Computed values

AlGa3N2P2 (P3m1), (0001)-plane biaxial strain: +0.8% by DFT-PBEsol -> DOS at EF 0.104 states/eV per atom, E_strained − E_unstrained 1.351 meV/atom, mean biaxial stress (tension positive) 1.709 GPa
cubic perovskite BaMoO3 (Pm-3m) by DFT-PBEsol -> DOS within ~0.2 eV of EF 0.372 states/eV per atom
h-BN, -4.5% (0001) biaxial strain, out-of-plane dimension fixed by r2SCAN+rVV10 -> calculated energy band gap 4.56 eV; vs experimental value: unstrained BN (hexagonal, P63/mmc): band gap = 6.4 eV (approximate)
rhombohedral double perovskite Ba2BiTaO6, +2% (0001) biaxial strain, out-of-plane dimension fixed by revTPSS -> calculated minimum direct band gap 2.595 eV; vs experimental value: Ba2BiTaO6 (R-3): band gap = 3.2 eV (film, 40 nm, optical absorption)
Zn2SSe (R3m) by DFT-PBEsol -> total-energy difference E − E_P3m1 -1.71 meV/atom
ReSSe (P-3m1), lattice fixed to that of WSSe by r2SCAN+rVV10 -> DOS within ~0.2 eV of EF 0.700 states/eV per atom
Hf6AlC7 (R-3m) by DFT-PBEsol (remark: doubtful) -> DOS within ~0.4 eV of EF 0.285 states/eV per atom
PtCoO2 delafossite by rSCAN -> calculated energy band gap 0.00 eV; vs experimental value: band gap = 0 eV (delafossite 3R, metallic, no gap)
cubic CdS (F-43m) by DFT (r2SCAN) -> atomic volume 25.5 Å^3/atom; vs experimental value: volume = 24.81 Å³/atom (diffraction)
In3GaTeSe3 (P3m1) by HSE06@PBE -> calculated energy band gap 0.84 eV
InGaAl2Se6 (P-3m1) by vdW-DF-cx -> calculated energy band gap 0.00 eV
BiSbS3, sheet, +1.6% biaxial strain in its plane by DFT-PBE -> calculated minimum direct band gap 1.225 eV